DFT results

PBE+D3(BJ) run on indium gallium telluride InGaTe2 (space group R3m) finished: formation energy from the elements = -0.3 eV per atom
DFT (PBEsol) run on CoNiAl2 (space group P4mm) finished: total magnetic moment per atom = 0.2 μB per atom
DFT (PBEsol) run on NaCl-type magnesium telluride, initial structure: rock salt finished: volume per atom = 26 Å^3/atom [measured: MgTe (P63mc): volume = 33.00 Å³/atom (diffraction)]
HSE06@PBE run on AsB2Sb (space group R3m) finished: calculated lowest direct band-gap energy E_dir = 2.173 eV
GFN1-xTB (tight binding) run on gallium aluminum arsenide GaAl2As3 (space group P3m1), ε_[1-100] = -0.8%, uniaxial finished: volume per atom = 22 Å^3/atom
DFT (PBE) run on CoCu5Sn6 intermetallic (space group R-3), +3% (0001) biaxial strain finished: DOS within ~0.4 eV of EF = 0.518 states/eV per atom, total energy per atom referenced to zero strain = 14.20 meV/atom, mean in-plane stress (negative in compression) = 4.171 GPa
PW91 run on cobalt nickel silicide Co3NiSi8 (space group Cmmm), ε_[010] = +2%, uniaxial finished: DOS within ~0.4 eV of EF = 0.261 states/eV per atom
DFT (r2SCAN) run on mercury bismuth oxide HgBiO2 (space group R-3m) finished: calculated band gap = 0.0 eV
MACE-MPA-0 (machine-learned potential) run on AlNiCu intermetallic (space group I4mm) (remark: without LO-TO splitting) finished: maximum zone-center phonon frequency (no LO-TO splitting) = 291 cm⁻¹
GW (G0W0@PBEsol) run on 2H delafossite silver aluminate, +1% (0001) biaxial strain finished: calculated lowest direct band-gap energy E_dir = 3.753 eV
revTPSS run on TaGe (space group F-43m) finished: volume per atom = 24 Å^3/atom
CHGNet 0.3.0 (machine-learned potential) run on GeO4Si (space group P2_1), at 2 GPa finished: volume per atom = 15 Å^3/atom
BLYP run on MgCu5O6 (space group P3m1) finished: DOS within ~0.4 eV of EF = 0.968 states/eV per atom, max. atomic spin moment ms = 0.048 μB
DFT (PBEsol) run on TlBiTe2 (space group R-3m) finished: mass per unit volume = 8.221 g/cm3, average distance from each atom to its closest neighbor = 3.188 angstrom, unit-cell parameter a = 4.501 angstrom, lattice parameter c = 23.09 angstrom, average of the 6 shortest interatomic distances from the Te site = 3.236 angstrom [measured: density = 8.15 g/cm³ (X-ray density), a = 4.509, c = 23.13 Å (F5_1)]
DFT (PBE) run on tungsten rhenium oxide WReO6 (space group P4/mmm) (remark: doubtful) finished: formation energy from the elements = -1.9 eV per atom
EAM (force field) run on Fe6PtNi5 intermetallic (space group P4/mmm) finished: minimum optical phonon frequency ω_min at the Γ point (imaginary modes negative) = 46.38 cm⁻¹
DFT (PBE) run on lithium hafnium tungsten oxide Li2HfWO6 (space group R3), under +3% shear between [0001] and [1-100] finished: total energy per atom referenced to zero strain = 2.628 meV/atom, shear stress = 2.546 GPa
SCAN run on aluminum ruthenium iron oxide Al2RuFeO6 (space group C2/m) finished: DOS within ~0.2 eV of EF = 0.351 states/eV per atom, spin polarization near the Fermi level = -62.67 %, max. atomic spin moment ms = 3.773 μB
DFT (PBEsol) run on Sc4Ru2InAl intermetallic (space group Pmmm) finished: DOS within ~0.2 eV of EF = 0.371 states/eV per atom
DFT (PBE) run on GeRu4Si3 (space group R3), ε_[0001] = -1.5%, uniaxial finished: calculated lowest direct band-gap energy E_dir = 0.280 eV
CHGNet 0.3.0 (machine-learned potential) run on cesium sodium iron fluoride Cs2NaFeF6 (space group Fm-3m) finished: longitudinal wave speed cL in a polycrystal = 3.413 km/s, polycrystalline transverse sound velocity = 1.697 km/s, elastic-constant Debye temperature TD = 218.4 K
DFT (PBEsol) run on bismuth yttrium aluminum oxide Bi2YAlO6 (space group P4/mmm) finished: mass per unit volume = 7.934 g/cm3, average distance from each atom to its closest neighbor = 2.099 angstrom, unit-cell parameter a = 4.099 angstrom, lattice parameter c = 7.847 angstrom, average of the 6 shortest interatomic distances from the Y site = 2.089 angstrom
DFT-LDA run on S2Se2VW (space group P3m1), +1% (0001) biaxial strain finished: total magnetic moment per atom = 0.1 μB per atom
DFT (PBE) run on TiNbO4 (space group P-4m2), at 5 GPa finished: DOS within ~0.2 eV of EF = 0.684 states/eV per atom, spin polarization near the Fermi level = 89.37 %, max. atomic spin moment ms = 0.478 μB